First-principles data

According to DFT (r2SCAN), Ca3GaAs3 in Pnma, no. 62 has an electronic contribution to the dielectric constant from r2SCAN of 9.45.
At the r²SCAN, from the optical spectrum level, FeGa2Al6 in P-62m shows a plasma frequency of the conduction electrons of 5.01 eV.
According to DFT (r2SCAN), Ti3Sn in Cmcm has a current spin polarization (I_maj − I_min)/(I_maj + I_min) of 0.00 %, a lowest plasma frequency ω_p along any direction of 1.35 eV, an ω_p (maximum over directions) of 1.71 eV, a ρ × λ of 33.3 10⁻¹⁶ Ω m², a minimum ρλ over the transport axes of 28.5 10⁻¹⁶ Ω m² and a highest ρλ among the transport axes of 43.0 10⁻¹⁶ Ω m².
At the Boltzmann equation in r²SCAN level, Lu6WO12 in R-3 shows a coherence fraction κ_C/(κ_P + κ_C) at 300 K from r2SCAN BTE calculations of 11.52 %, a ratio of κ_L in the most conductive direction to that in the least conductive at 300 K (Boltzmann transport, r²SCAN) of 1.31, a lowest principal lattice thermal conductivity at 300 K from the phonon Boltzmann equation with r2SCAN force constants of 3.71 W/(m K), an average frequency-normalised phonon broadening at 300 K at the r2SCAN level of 2.5 % and an orientationally averaged κ_lat at 300 K from r2SCAN of 4.1 W/(m K).
At the r²SCAN+rVV10 level, Be2C in Fm-3m shows a magnetic moment of 0.00 μB per atom.
At the DFT (r2SCAN) level, Sc2SiSe in R-3m, no. 166 shows a mean atomic volume of 20.6 Å3/atom.
At the HISS level, CdZn4O5 in I-4m2 shows a band gap calculated with HISS of 2.72 eV and a calculated HISS minimum direct gap minus fundamental gap of 0.00 eV.
At the DFT (r2SCAN) level, the (100) surface of ScFe2 in Fd-3m, no. 227 shows an E_surf of 2.01 J/m2.
At the r²SCAN+U level, MgV2O6 in C2/c shows a bulk modulus B of 60 GPa.
At the Meep, on r²SCAN level, Mn3PdN antiperovskite shows a wire-grid polarisation extinction ratio for 193 nm light of 19.9 dB and a wire-grid polarizer transmittance at 193 nm of 27 %.
Experimentally, In4Se3 (Pnnm) has a thermal conductivity of 0.84 W/(m K) (polycrystal, 323 K, less the electrons' part, laser flash). At the DFT (PBEsol) level, In4Se3 in Pnnm, no. 58 (temperature: 300) shows a κ_lat,c (300 K, BTE, PBEsol) of 0.95 W/(m K).
According to hybrid DFT (HSE06), inverse spinel MgGa2O4 in Imma, no. 74 has a calculated smallest direct gap of 4.55 eV.
At the DFT (r2SCAN) level, SrLaMgTaO6 in Pc, no. 7 shows a ρ_calc of 6.90 g/cm^3, an energy above the lowest-energy combination of other phases of -10 meV/atom and an E_coh per atom of 6.65 eV atom⁻¹.
According to DFT (r2SCAN), Cu5GeP in P4/mmm has a magnetic moment of 0.00 μB per atom.
According to DFT (PBEsol), Al5Se8 in F-43m, no. 216 has a bulk modulus B of 57 GPa.
According to r²SCAN+rVV10, SrZn(OH)4·H2O in P-1, no. 2 has a formation enthalpy of -1.54 eV atom⁻¹.
At the r²SCAN+U level, huntite-type GdCr3(BO3)4 shows a formation enthalpy of -2.75 eV atom⁻¹.
According to r²SCAN+rVV10, the (10-12) surface of RbHfSe2 in P-3m1, no. 164 has a work function of 2.25 eV.
At the DFT (r2SCAN) level, Al4GeO8 in C2/m, no. 12 shows a κ_L along the highest-κ direction at 300 K (r2SCAN, BTE) of 41.28 W/(m K) and a r2SCAN isotope effect P = (κ_pure − κ_nat)/κ_nat on the lattice thermal conductivity at 300 K of 1.51 %.
According to r²SCAN+rVV10, Ag2BeGeTe4 in I-4 has a bulk modulus B of 51 GPa.
Experiment gives Zn2TiO4 (cubic inverse spinel, Fd-3m) an optical gap of 3.56 eV (direct Tauc plot, phase assigned within multiphase powder, diffuse reflectance Tauc plot). According to hybrid DFT (HSE06), Zn2TiO4 in Imma, no. 74 has a calculated band gap E_g of 3.16 eV.
According to DFT (r2SCAN), YMgGa3 in Cmcm, no. 63 has a magnetic moment of 0.00 μB per atom.
According to DFT (r2SCAN), MgB6 in Pm-3m, no. 221 has a ρ_calc of 2.15 g/cm^3, an energy above the lowest-energy combination of other phases of 127 meV/atom and an E_coh per atom of 5.59 eV atom⁻¹.
According to r²SCAN, with independent particles, Mg2Zn17 in R-3m, no. 166 has a thin-film extinction coefficient (k) at λ = 248 nm of 2.63 and a film refractive index at 248 nm of 0.39.